{"formula": "C2K2MgO6", "sg": "R-3m", "xc": "HSE06@PBE", "computed smallest direct gap [eV]": 6.239}
{"formula": "zinc-blende AlAs", "sg": "F-43m", "xc": "GW (G0W0 from PBE)", "computed smallest direct gap [eV]": 2.962, "measured": "smallest direct gap = 3.02 eV (zincblende, 300 K)"}
{"formula": "cadmoselite (cadmium selenide)", "xc": "WC", "computed smallest direct gap [eV]": 0.499, "measured": "band gap = 1.7 eV (300 K)"}
{"formula": "cubic BaSnO3", "sg": "Pm-3m", "case": "at 20 GPa", "xc": "GW (G0W0 from PBE)", "computed smallest direct gap [eV]": 4.325, "measured": "BaSnO3 (cubic perovskite, Pm-3m) at ambient pressure: smallest direct gap = 3.1 eV (single crystal, optical transmission)"}
{"formula": "ordered AlSb0.25As0.75", "sg": "I-42m", "xc": "HSE06@PBE", "computed smallest direct gap [eV]": 1.744}
{"formula": "silicon carbide", "sg": "P-6m2", "case": "under biaxial strain of -1.5% in the (0001) plane", "xc": "rev-vdW-DF2", "computed smallest direct gap [eV]": 1.967, "measured": "unstrained SiC (3C, F-43m): smallest direct gap = 6.0 eV (298 K)"}
{"formula": "HfSiO4", "sg": "I41/amd", "xc": "DFT-PBE", "computed smallest direct gap [eV]": 5.585}
{"formula": "2H-AgGaO2", "sg": "P63/mmc", "xc": "GW (G0W0 from PBE)", "computed smallest direct gap [eV]": 3.163, "measured": "AgGaO2 (β, cristobalite structure, Pna21): band gap = 2.18 eV"}